Simulation summary

With HSE06, we obtain for SiGe (Pmma) (-2% biaxial strain in the (010) plane) (remark: doubtful: the step to a band edge, which was taken from another method's bands, may not hold here) a calculated lowest direct bandgap of 0.825 eV.

Calculations on Sr3Ru2O7 (I4/mmm) with PBE yield a DOS near EF (about ±0.4 eV) of 0.418 states/eV per atom, a spin polarisation near the Fermi level of -22.17 % and a largest atomic spin magnetic moment of 0.971 μ_B.

With CHGNet 0.3.0 (machine-learned potential), we obtain for PtRh (#123) (+0.8% (110) biaxial strain) a mean atomic volume of 15 Å³/atom.

With rev-vdW-DF2, we obtain for GeBiSb3Te7 (#156) (-1.5% (0001) biaxial strain) a strain energy of 3.217 meV atom⁻¹ and a mean in-plane normal stress in the tension-positive convention of -1.082 GPa.

With PBE, we obtain for SnPbSe2 (Pmn21) a calculated lowest direct bandgap of 0.653 eV.

Calculations on α-zirconium with PBEsol yield a length of lattice vector a of 3.185 angstrom, a unit-cell edge length c of 5.119 angstrom, a calculated density of 6.738 g cm⁻³, a mean nearest-neighbour (NN) spacing of 3.152 angstrom, a minimum first-shell distance around Zr of 3.152 angstrom and a maximum first-shell bond length around zirconium of 3.185 angstrom. As measured, Zr (P63/mmc) has a = 3.232, c = 5.147 Å and a density of 6.506 g/cm³ (at STP).

With PBE, we obtain for CdZnW2O8 (P2) (+0.8% biaxial strain in the (100) plane) a strain energy of 0.893 meV atom⁻¹ and a mean in-plane normal stress in the tension-positive convention of 1.426 GPa.

With PBE0, we obtain for ordered HfSn0.5Si0.5O4 (#119) a calculated band gap of 6.2 eV.

Calculations on ordered Mg0.5Zn0.5S0.5Se0.25Te0.25 (#1) with HSE06@PBE yield a calculated lowest direct bandgap of 2.257 eV.

Calculations on InAl5P2As4 (Pmm2) (+1.2% biaxial strain in the (010) plane) with HSE06@PBE yield a calculated lowest direct bandgap of 2.055 eV.

Calculations on Ba3Ge2 (#96) (in the Ba3Sn2 lattice) with HSE06 (remark: doubtful: the step to a band edge, which was taken from another method's bands, may not hold here) yield a calculated band gap of 0.6 eV.

With PBEsol, we obtain for MnP-type nickel monosilicide (#62) (+2% (001) biaxial strain) a mean atomic volume of 12 Å³/atom. Experimentally, unstrained NiSi (Pnma) has a volume of 12.10 Å³/atom (diffraction).